Calculated properties

compound & symmetry & case & theory & remark & volume [A^3/atom] & experiment \\
\hline
AlTi$_2$NbB & P4/mmm & - & DFT (PBEsol) & - & 15.4 & - \\
Fe2O5 & C2/m & - & HSE03 & not the ground state; doubtful & 10.7 & - \\
NiCo$_2$ScC & P4/mmm & - & PET-OMat-S (machine-learned potential) & - & 11.2 & - \\
FeRh3Al2 & P4/mmm & -1.5% uniaxial strain along [100] & SevenNet-l3i5 (machine-learned potential) & - & 13.3 & - \\
SrO (strontium monoxide) & P6$_3$/mmc & hexagonal wurtzite as starting point & N12 & - & 19.9 & SrO (Fm-3m): volume 17.18 Å³/atom (diffraction) \\
Bi$_3$Zn$_4$Cs & P4/mmm & - & DFT-LDA & - & 27.7 & - \\
K2NiF4-type MgRb$_2$F$_4$ & - & ε_[100] = +3%, uniaxial & MACE-MPA-0 (machine-learned potential) & - & 17.4 & - \\
ordered In$_{0.5}$Al$_{0.25}$Ga$_{0.25}$P$_{0.5}$Sb$_{0.5}$ & Cm & -1.6% (010) biaxial strain & PET-MAD-S 1.6 (machine-learned potential) & - & 26.5 & - \\
scheelite-type yttrium vanadate & - & - & r2SCAN meta-GGA & - & 11.8 & YVO4 (I41/amd): volume 13.28 Å³/atom (diffraction) \\
SiBr$_4$ (silicon(IV) bromide) & I$\bar{4}$2m & - & vdW-DF2 & - & 35.6 & SiBr4 (P21/c): volume 33.91 Å³/atom (147 K, diffraction) \\
Hf2Mn3Ir & R-3m & -3% biaxial strain in the (11-20) plane & SevenNet-0 (machine-learned potential) & not the ground state; doubtful: it relaxed to a cell whose proportions differ from the given one's by over 8% & 14.4 & - \\
TlPF6 & R-3 & - & r2SCAN meta-GGA & - & 14.4 & TlPF6 (Pa-3): volume 15.64 Å³/atom (diffraction) \\
cubic zirconium trialuminide & - & at p = 6 GPa & HSE06 hybrid DFT & - & 16.2 & ZrAl3 (I4/mmm) at ambient pressure: volume 17.28 Å³/atom (diffraction) \\
NiSiO$_3$ (nickel metasilicate) & R$\bar{3}$ & ε_[0001] = -0.75%, uniaxial & r2SCAN meta-GGA & - & 8.7 & - \\
ScV3O6 & R3 & - & HSE06 hybrid DFT & - & 10.5 & - \\
AlRuTa & Imma & - & HSEsol & - & 14.8 & - \\
In$_2$ZnCu$_2$Se$_4$S & Cm & - & r2SCAN meta-GGA & - & 23.5 & - \\
Ag2SbTe & P-6m2 & - & HSE06 hybrid DFT & - & 24.4 & - \\
KTaO$_3$ (potassium tantalum oxide) & Pm$\bar{3}$m & ε_[001] = +2.4%, uniaxial & vdW-DF-C09 & - & 12.9 & unstrained KTaO3 (Pm-3m): volume 12.69 Å³/atom (298 K, diffraction) \\
Ni$_2$PdCo$_2$ & C2/m & - & HSE06 hybrid DFT & - & 12.6 & - \\
AgP$_2$ (silver diphosphide) & P2$_1$/c & -1% (100) biaxial strain & r2SCAN meta-GGA & - & 18.7 & unstrained AgP2 (P21/c): volume 18.76 Å³/atom (diffraction) \\
InGa2Al2As5 & I-4m2 & +1.5% uniaxial strain along [110] & r2SCAN meta-GGA & - & 24.0 & - \\
K$_2$CsAs & Fm$\bar{3}$m & - & r2SCAN meta-GGA & - & 35.4 & - \\
Nb2TiMo & Cmm2 & - & SCAN & - & 16.9 & - \\